Crystal & Space group & System & Theory & Result & lab value \\
\hline
Na3Fe4As4 & P4mm & - & r2SCAN & maximum local magnetic moment 2.92 μB; saturation magnetization 0.00 T; magnitude of the spin polarisation P at the Fermi energy 0.0 %; FM stabilisation energy against the most favourable competing order -234 meV per magnetic atom & - \\
NaSr2NI2 & P-3m1 & start: r²SCAN & G0W0 from r2SCAN & minimum direct band gap E_g (G0W0 on r2SCAN) 3.23 eV; energy of the minimum direct gap above E_g in r²SCAN-based G₀W₀ 0.27 eV & - \\
SrCu2As4 & Fddd & - & r2SCAN & magnetization M 0.0 μB/atom & - \\
hexagonal HfNbSi4 & P6222 & - & r2SCAN & E_f -0.5 eV atom⁻¹ & - \\
orthorhombic BaCd2O3 & Pmmn & - & r2SCAN & magnetization M 0.0 μB/atom & - \\
orthorhombic Y3Fe2AlSi2 & Cmcm & double counting: fixed, kelvin: 600 & PBEsol+DMFT at 600 K with a fixed double counting, paramagnetic & DMFT gap in the paramagnetic phase 0.0 eV; mass renormalisation factor within DMFT 1.6; Sommerfeld parameter γ per f.u. in dynamical mean-field theory (DMFT) 27.8 mJ/(mol K²); largest PM-state long-lived site magnetic moment along one axis calculated with DMFT 1.0 μB; largest DMFT instantaneous on-site magnetic moment (z component) 2.02 μB & - \\
orthorhombic NaCuHfS3 & Cmcm & - & HSEsol & cell volume per atom 19 Å³ per atom & - \\
tetragonal Tl2HgSnTe4 & I-42m & - & PBE & cell volume per atom 34 Å³ per atom & volume = 31.54 Å³/atom (175 K, diffraction) \\
cubic Mn3Ni4Al & Im-3m & double counting: fixed, kelvin: 600 & PBEsol+DMFT at 600 K with a fixed double counting & magnetic-ion contribution to the states at the poorer edge of the DMFT gap (0 if there is no gap or a wide band sets it) 0.0 % & - \\
orthorhombic Nb3Zn4Al3 & Cmmm & - & r2SCAN & cell volume per atom 15 Å³ per atom & - \\
tetragonal CuZn2AlS4 & I-4 & - & PBE & E_f -0.8 eV atom⁻¹ & - \\
tetragonal V6FeP & I4/mmm & - & r2SCAN & magnetization M 0.1 μB/atom & - \\
triclinic RbBa2Nb3O10 & P1 & - & PBEsol & cell volume per atom 14 Å³ per atom & - \\
CuFe(CN)3 & P-1 & - & r2SCAN & cell volume per atom 16 Å³ per atom & - \\
hexagonal TlPaF6 & P63/mmc & - & HSE06 & computed bandgap 4.8 eV & - \\
CoTaN2 & P63/mmc & - & r2SCAN & density ρ 11.14 g/cm³; energy above the lowest-energy combination of other phases 260 meV/atom; atomization energy per atom 6.16 eV atom⁻¹; density of states at the Fermi level 0.21 per eV per atom & - \\